Computed values

Crystal & Space group & measured & Method & Average volume per atom [Å³/atom] \\
\hline
Na2SrGeS4 & R3c, #161 & volume = 23.15 Å³/atom (296 K, diffraction) & B3LYP & 24.7 \\
CsCl-type ammonium chloride & P-43m, #215 & - & r2SCAN & 9.3 \\
orthorhombic barium disilicate & - & volume = 15.05 Å³/atom (diffraction) & r2SCANh & 15.1 \\
CaCl2-type CaBr2 & Pnnm & volume = 32.74 Å³/atom (diffraction) & RPBE & 36.7 \\